Computed values

formula & symmetry & system & functional & remark & result & experiment \\
\hline
rhombohedral Cl2 F1 La1 & #160 & +1.5% uniaxial deformation along [1$\bar{1}$00] & HSE06+D3 & doubtful: two programs disagree under rev-vdW-DF2 & theoretical energy band gap 5.97 eV & - \\
trigonal Cu3 Lu3 S5 Se1 & #157 & shear strain of +4.5% between the [1$\bar{1}$00] and [11$\bar{2}$0] directions & HSE06 & - & theoretical energy band gap 2.37 eV & - \\
hexagonal Ge1 Ru2 & #189 & - & MACE-MPA-0 (machine-learned potential) & - & bulk modulus 227 GPa & - \\
SnMoSe4 & Cm & - & HSE06 & - & theoretical energy band gap 0.00 eV & - \\
CaV2Se4 & Pnma & - & optB88-vdW & doubtful: it includes the strain energy of another functional's geometry & formation enthalpy -1.16 eV/atom & - \\
Cd3HfRh8 & P3m1 & - & HSE06 & - & theoretical energy band gap 0.00 eV & - \\
hexagonal Au9 In1 Sn2 & #187 & (0001) biaxial strain, ε = +3% & r²SCAN & doubtful & energy difference ΔE with respect to the unstrained lattice 4.278 meV per atom & - \\
triclinic C$_{30}$H$_{12}$O$_4$ & #2 & - & r2SCAN+D3(BJ) & doubtful & average electron effective mass 3.10 m_e & - \\
anatase-type zirconium dioxide & - & - & TPSS & doubtful: it includes the strain energy of another functional's geometry & structural energy difference relative to the P3121 form -268.3 meV per atom & - \\
Mg6AgGa2 & P-62m & on the lattice of Mg6CuGa2 & MS2 & - & mean density of states in a window of roughly ±0.2 eV centred on E$_F$ 0.354 states/eV per atom & - \\
rhombohedral Cd5 S1 Se1 Te3 & #160 & - & MACE-MPA-0 (machine-learned potential) & - & c$_{44}$ 10.55 GPa; ν (Hill average) 0.343; longitudinal wave velocity of the polycrystalline aggregate 3.198 km s⁻¹; S-wave velocity of the polycrystalline material 1.562 km s⁻¹; θ$_D$ from elastic constants 162.4 K & - \\
NpSeO5 & - & sheet & r²SCAN & - & net magnetization 0.14 μ_B/atom & - \\
trigonal Cr1 Mo2 N4 Ti1 & #164 & - & HSE06 & without LO-TO splitting & highest optical phonon frequency at Γ 621 cm^-1 & - \\
trigonal Mo1 Se4 Te2 W2 & #156 & (0001) biaxial strain, ε = +1.5% & HSE06+D3 & - & theoretical energy band gap 1.15 eV & - \\
Pb3O4 & P42/mbc & -1.2% uniaxial strain along [110] & HSE06 & - & theoretical energy band gap 2.05 eV & unstrained Pb3O4 (P42/mbc): band gap 2.1 eV (powder, optical) \\
rhombohedral Ag3 As2 Cs1 Rb2 & #166 & (0001) biaxial strain, ε = -3% & LAK & - & hole effective mass (harmonic mean over directions) 0.656 m_e & - \\